Simulation summary

Compound  Symmetry  Case  Theory  Remark  Result  observed
4H-SiC  -  +3% biaxial strain parallel to (0001)  r2SCAN  -  volume 11.0 Å³/atom  unstrained SiC (24-layer polytype, R3m): volume 10.37 Å³/atom (diffraction)
WSeO₆  P4/mmm  -  PBEsol  -  energy of formation -1.10 eV/atom  -
CoCdO3  C2/c  -  LAK  -  net moment 0.60 μB/atom  -
RbCsGeI₆  F-43m  -  PBE  -  bulk modulus 9 GPa  -
Hf₂YRbO₆  P4/mmm  -  MACE-MPA-0 (machine-learned potential)  -  shear modulus (Hill average) 85.31 GPa; Young's modulus (Hill average) 218.5 GPa; elastic constant C11 296.2 GPa; elastic constant C12 86.07 GPa; elastic constant C13 94.55 GPa; elastic constant C33 359.3 GPa  -
YLaO₃  P-3m1  applied [11-20]–[1-100] shear of +3.38%  PBE  -  mean distance to the nearest neighbour 2.356 Å; shortest distance from La to its first shell of neighbours 2.318 Å; longest distance from La to its first shell of neighbours 2.744 Å  -
CdNiTi  P-62m  -  PBEsol  -  energy of formation -0.11 eV/atom  -
RhPtCoRu  P4mm  -  r2SCAN+rVV10  doubtful  net moment 0.51 μB/atom  -
Sn2Pt2S7Se  Cm  +3% uniaxial strain along [100]  r2SCAN+D3(BJ)  -  hole mass (harmonic mean over directions) 1.117 m_e; energy relative to the unstrained cell 1.001 meV/atom; uniaxial stress, positive in tension 0.535 GPa  -
PbZnSSe  P3m1  -  PET-MAD-S 1.6 (machine-learned potential)  -  lowest optical phonon at the zone centre (negative if imaginary) 25.55 cm⁻¹  -
FeSrCO₂  P4/mmm  -  vdW-DF-C09  -  volume 11.5 Å³/atom  -
InGa₃As₄  P3m1  -  r2SCAN  -  energy of formation -0.41 eV/atom  -
CsCl-type MgAu  -  -  r2SCAN  -  elastic constant C44 56.31 GPa; Poisson's ratio (Hill average) 0.339; longitudinal speed of sound in a polycrystal 3.601 km/s; transverse speed of sound in a polycrystal 1.777 km/s; elastic Debye temperature 228.7 K  -
TiSi₅N₈  I-4  -  GFN1-xTB (tight binding)  -  mean electron mass 3.92 m_e  -
NbTaN₂  Imm2  -  PET-MAD-S 1.6 (machine-learned potential)  -  bulk modulus 291 GPa  -
NbPb₂ScO₆  Amm2  -  r2SCAN  -  hole mass (harmonic mean over directions) 0.622 m_e  -